Simulation summary

BaAs [P-6m2]
functional: r2SCAN
mass per unit volume: 4.825 g/cm³
average distance from each atom to its closest neighbor: 2.997 Å
unit cell dimension a: 5.174 Å
c-axis length: 6.300 Å
mean radius of the first coordination shell around the arsenic site: 2.607 Å

Bi2SnPbK2 [P3m1]
functional: r2SCAN
mass per unit volume: 5.774 g/cm³
average distance from each atom to its closest neighbor: 3.226 Å
unit cell dimension a: 4.596 Å
c-axis length: 12.92 Å
mean distance d_avg of the 3 nearest atoms from the Bi site: 3.039 Å

CuAl [Pnma]
functional: PBEsol
mass per unit volume: 5.482 g/cm³
average distance from each atom to its closest neighbor: 2.497 Å
unit cell dimension a: 6.337 Å
b-axis lattice constant: 2.860 Å
c-axis length: 6.053 Å
mean distance d_avg of the 10 nearest atoms from the Cu site: 2.586 Å
measured: CuAl (body-centered orthorhombic): density 5.13 g/cm³

Cd3S2Se [Immm]
functional: PBEsol
mass per unit volume: 6.498 g/cm³
average distance from each atom to its closest neighbor: 2.692 Å
unit cell dimension a: 3.857 Å
b-axis lattice constant: 5.481 Å
c-axis length: 11.61 Å
mean distance d_avg of the 6 nearest atoms from the Cd site: 2.736 Å

Heusler NbRu2Ga [Fm-3m]
functional: r2SCAN
mass per unit volume: 10.38 g/cm³
average distance from each atom to its closest neighbor: 2.666 Å
unit cell dimension a: 6.157 Å
mean distance d_avg of the 8 nearest atoms from the Nb site: 2.666 Å

InAgTi2 [P4/mmm]
functional: PBEsol
mass per unit volume: 7.601 g/cm³
average distance from each atom to its closest neighbor: 2.863 Å
unit cell dimension a: 4.049 Å
c-axis length: 4.242 Å
mean distance d_avg of the 12 nearest atoms from the Ag site: 2.909 Å

NiSrSeO6 [P312]
functional: r2SCAN
mass per unit volume: 4.835 g/cm³
average distance from each atom to its closest neighbor: 1.882 Å
unit cell dimension a: 4.838 Å
c-axis length: 5.443 Å
mean distance d_avg of the 6 nearest atoms from the Se site: 1.797 Å

ZrLi2KCsTe4 [P2]
functional: r2SCAN
mass per unit volume: 3.896 g/cm³
average distance from each atom to its closest neighbor: 3.010 Å
unit cell dimension a: 6.728 Å
b-axis lattice constant: 6.704 Å
c-axis length: 8.035 Å
∠(a, c) of the conventional cell: 112.2 degrees

Hf2ZrS2Se4 [P-3m1]
functional: r2SCAN+rVV10
mass per unit volume: 6.265 g/cm³
average distance from each atom to its closest neighbor: 2.620 Å
unit cell dimension a: 3.723 Å
c-axis length: 18.29 Å
mean distance d_avg of the 6 nearest atoms from the Hf site: 2.613 Å

Mo3S5Se [R3]
functional: r2SCAN+rVV10
mass per unit volume: 5.104 g/cm³
average distance from each atom to its closest neighbor: 2.351 Å
unit cell dimension a: 5.700 Å
c-axis length: 18.28 Å
mean distance d_avg of the 6 nearest atoms from the Mo site: 2.458 Å

NbHfC2 [P4/mmm]
functional: PBEsol
mass per unit volume: 10.61 g/cm³
average distance from each atom to its closest neighbor: 2.257 Å
unit cell dimension a: 3.200 Å
c-axis length: 4.514 Å
mean distance d_avg of the 6 nearest atoms from the Nb site: 2.261 Å

Ca2MgNAs [P4/mmm]
functional: r2SCAN
mass per unit volume: 3.353 g/cm³
average distance from each atom to its closest neighbor: 2.428 Å
unit cell dimension a: 4.792 Å
c-axis length: 4.171 Å
mean distance d_avg of the 12 nearest atoms from the As site: 3.247 Å

In3AlBa2Se4Te4 [Pm]
functional: r2SCAN
mass per unit volume: 4.965 g/cm³
average distance from each atom to its closest neighbor: 2.728 Å
unit cell dimension a: 6.846 Å
b-axis lattice constant: 12.01 Å
c-axis length: 6.880 Å
∠(a, c) of the conventional cell: 119.5 degrees

In2AlAs2Bi [Imm2]
functional: r2SCAN
mass per unit volume: 5.765 g/cm³
average distance from each atom to its closest neighbor: 2.624 Å
unit cell dimension a: 4.343 Å
b-axis lattice constant: 4.392 Å
c-axis length: 18.59 Å
mean distance d_avg of the 4 nearest atoms from the Bi site: 2.783 Å

Cu4Ca2Te3Se [Cm]
functional: r2SCAN
mass per unit volume: 5.817 g/cm³
average distance from each atom to its closest neighbor: 2.625 Å
unit cell dimension a: 16.04 Å
b-axis lattice constant: 4.287 Å
c-axis length: 7.423 Å
∠(a, c) of the conventional cell: 117.0 degrees

SrSnO3 [C2/m]
functional: r2SCAN
mass per unit volume: 5.601 g/cm³
average distance from each atom to its closest neighbor: 2.076 Å
unit cell dimension a: 13.57 Å
b-axis lattice constant: 3.332 Å
c-axis length: 7.075 Å
∠(a, c) of the conventional cell: 109.5 degrees
measured: SrSnO3 (perovskite, Pnma): density 6.434 g/cm³ (from unit-cell volume)

CsYRuH6 [F-43m]
functional: r2SCAN
mass per unit volume: 4.724 g/cm³
average distance from each atom to its closest neighbor: 1.948 Å
unit cell dimension a: 7.733 Å
mean distance d_avg of the 12 nearest atoms from the Cs site: 2.742 Å

Ca4GeAs [P4/mmm]
functional: r2SCAN
mass per unit volume: 2.899 g/cm³
average distance from each atom to its closest neighbor: 3.053 Å
unit cell dimension a: 5.002 Å
c-axis length: 7.048 Å
mean distance d_avg of the 8 nearest atoms from the Ge site: 3.050 Å

CuYGe [P63mc]
functional: PBEsol
mass per unit volume: 6.800 g/cm³
average distance from each atom to its closest neighbor: 2.603 Å
unit cell dimension a: 4.201 Å
c-axis length: 7.191 Å
mean distance d_avg of the 3 nearest atoms from the Cu site: 2.451 Å
measured: a = 4.222, c = 7.331 Å (polycrystal, powder X-ray diffraction)

Zr2NbAuN [P4/mmm]
functional: PBEsol
mass per unit volume: 9.835 g/cm³
average distance from each atom to its closest neighbor: 2.326 Å
unit cell dimension a: 4.459 Å
c-axis length: 4.130 Å
mean distance d_avg of the 2 nearest atoms from the Nb site: 2.065 Å

Ag3CuSc4 [Im-3m]
functional: PBEsol
mass per unit volume: 6.280 g/cm³
average distance from each atom to its closest neighbor: 2.898 Å
unit cell dimension a: 6.693 Å
average distance from Ag to its 8 nearest neighbors: 2.898 Å
average distance from Cu to its 8 nearest neighbors: 2.898 Å

CrSeTe [P3m1]
functional: r2SCAN+rVV10
mass per unit volume: 6.151 g/cm³
average distance from each atom to its closest neighbor: 2.556 Å
unit cell dimension a: 3.621 Å
c-axis length: 6.147 Å
mean distance d_avg of the 6 nearest atoms from the Cr site: 2.601 Å

Sc2SeS [R3m]
functional: PBEsol
mass per unit volume: 4.483 g/cm³
average distance from each atom to its closest neighbor: 2.646 Å
unit cell dimension a: 3.621 Å
c-axis length: 19.66 Å
mean distance d_avg of the 6 nearest atoms from the Sc site: 2.656 Å

Au8Zr3Hf [Immm]
functional: r2SCAN
mass per unit volume: 15.05 g/cm³
average distance from each atom to its closest neighbor: 2.899 Å
unit cell dimension a: 5.050 Å
b-axis lattice constant: 8.776 Å
c-axis length: 10.10 Å
mean distance d_avg of the 10 nearest atoms from the Au site: 2.918 Å

Cd2MgSbClI2 [Pm]
functional: r2SCAN
mass per unit volume: 4.121 g/cm³
average distance from each atom to its closest neighbor: 2.705 Å
unit cell dimension a: 7.488 Å
b-axis lattice constant: 4.595 Å
c-axis length: 7.734 Å
∠(a, c) of the conventional cell: 91.52 degrees

platinum monogermanide (PtGe) [P4/nmm]
functional: PBEsol
mass per unit volume: 14.13 g/cm³
average distance from each atom to its closest neighbor: 2.537 Å
unit cell dimension a: 3.517 Å
c-axis length: 5.085 Å
mean distance d_avg of the 13 nearest atoms from the Pt site: 2.940 Å

CdMg2S3 [Cc]
functional: HSE06
mass per unit volume: 3.021 g/cm³
average distance from each atom to its closest neighbor: 2.465 Å
unit cell dimension a: 7.021 Å
b-axis lattice constant: 12.16 Å
c-axis length: 7.026 Å
∠(a, c) of the conventional cell: 109.5 degrees

In3AlNPAs2 [Amm2]
functional: r2SCAN
mass per unit volume: 5.222 g/cm³
average distance from each atom to its closest neighbor: 2.360 Å
unit cell dimension a: 3.898 Å
b-axis lattice constant: 8.119 Å
c-axis length: 11.38 Å
⟨dNN⟩ for Al: 2.169 Å

YAlO3 [P21/m]
functional: r2SCAN
mass per unit volume: 3.956 g/cm³
average distance from each atom to its closest neighbor: 1.938 Å
unit cell dimension a: 5.038 Å
b-axis lattice constant: 3.195 Å
c-axis length: 8.681 Å
∠(a, c) of the conventional cell: 100.1 degrees
measured: YAlO3 (perovskite, Pnma): density 5.35 g/cm³ (from unit-cell volume)

PbSnGa2Sr3 [Imm2]
functional: r2SCAN
mass per unit volume: 5.500 g/cm³
average distance from each atom to its closest neighbor: 2.957 Å
unit cell dimension a: 4.501 Å
b-axis lattice constant: 4.948 Å
c-axis length: 19.75 Å
mean distance d_avg of the 2 nearest atoms from the Pb site: 2.775 Å

NiPtTi2Si2 [Pmn21]
functional: r2SCAN
mass per unit volume: 8.062 g/cm³
average distance from each atom to its closest neighbor: 2.433 Å
unit cell dimension a: 3.719 Å
b-axis lattice constant: 6.244 Å
c-axis length: 7.197 Å
mean distance d_avg of the 12 nearest atoms from the Ni site: 2.678 Å

HfCu2Ba2Se4S [Cm]
functional: r2SCAN
mass per unit volume: 6.261 g/cm³
average distance from each atom to its closest neighbor: 2.562 Å
unit cell dimension a: 14.06 Å
b-axis lattice constant: 4.077 Å
c-axis length: 9.552 Å
∠(a, c) of the conventional cell: 116.0 degrees